First-principles data

Q: What does HSE12s give for pyrite-type PbO<sub>2</sub> in No. 205?
A: The theoretical electronic band gap is 0.00 eV.
When PbO2 (β, P42/mnm) is measured, the optical gap is 1.7 eV.

Task: estimate the DFT-PBEsol result for AgCu<sub>5</sub> in No. 65.
Answer: theoretical electronic band gap 0.00 eV

Task: estimate the HISS result for CsAgTeCl<sub>6</sub> in No. 149.
Answer: theoretical electronic band gap 4.12 eV

Task: estimate the M08-SO result for Cd<sub>2</sub>ZnS<sub>2</sub>Se in No. 36.
Answer: theoretical electronic band gap 4.02 eV

Q: What does r²SCAN+D3(BJ)-ATM give for an atomically thin sheet of Mo<sub>2</sub>S<sub>3</sub>Se in No. 26 (4 monolayers)?
A: The theoretical electronic band gap is 0.30 eV.
Experimentally, Mo2S3Se (alloy, P63/mmc) has an optical gap of 1.79 eV (1 layer, photoluminescence).

Q: What does HSE03 give for the (100) face of YNiGe<sub>2</sub> in No. 63 (4.0 Å slab)?
A: The theoretical electronic band gap is 0.00 eV.

Q: What does hybrid DFT (HSE06) give for a thin (10-10)-oriented layer of Au<sub>5</sub>Ag (thickness ≈ 9 Å, indexed as {11-20} in the underlying hexagonal cell, Ni substituted for the outermost Au)?
A: The theoretical electronic band gap is 0.00 eV.

Task: estimate the DFT (r2SCAN) result for Cd4SeSTe2 in I-4, No. 82.
Answer: theoretical electronic band gap 1.10 eV

Task: estimate the hybrid DFT (HSE06) result for the (110) surface of Ti5Mo3 in P4/mmm (9.0 Å film).
Answer: theoretical electronic band gap 0.00 eV
As measured, bulk Ti0.625Mo0.375 (alloy, bcc, Im-3m) has a band gap of 0 eV (a metal, no gap).

Task: estimate the DFT-PBEsol result for a thin (100)-oriented layer of Hf<sub>3</sub>Si (~11 Å thick, outermost Hf replaced by Ti).
Answer: theoretical electronic band gap 0.00 eV

Task: estimate the evGW0@PBEsol result for Ba<sub>3</sub>Sr<sub>3</sub>ZrO<sub>8</sub> in No. 12.
Answer: theoretical electronic band gap 4.62 eV

Task: estimate the HSE12s result for a thin (001)-oriented layer of Y<sub>2</sub>Sb (~8 Å thick, outermost Y replaced by Sc).
Answer: theoretical electronic band gap 0.00 eV

Task: estimate the optB88-vdW result for Y<sub>3</sub>Cu<sub>3</sub>Al<sub>2</sub>In in No. 38.
Answer: theoretical electronic band gap 0.00 eV

Q: What does hybrid DFT (HSE06) give for Sn<sub>4</sub>Se<sub>3</sub>STe<sub>4</sub> in No. 8?
A: The theoretical electronic band gap is 0.00 eV.

Q: What does hybrid DFT (HSE06) give for Ni<sub>3</sub>CdO<sub>7</sub> in No. 148?
A: The theoretical electronic band gap is 2.56 eV.

Q: What does M06 give for Au3TaSe4 in P-43m?
A: The theoretical electronic band gap is 1.92 eV.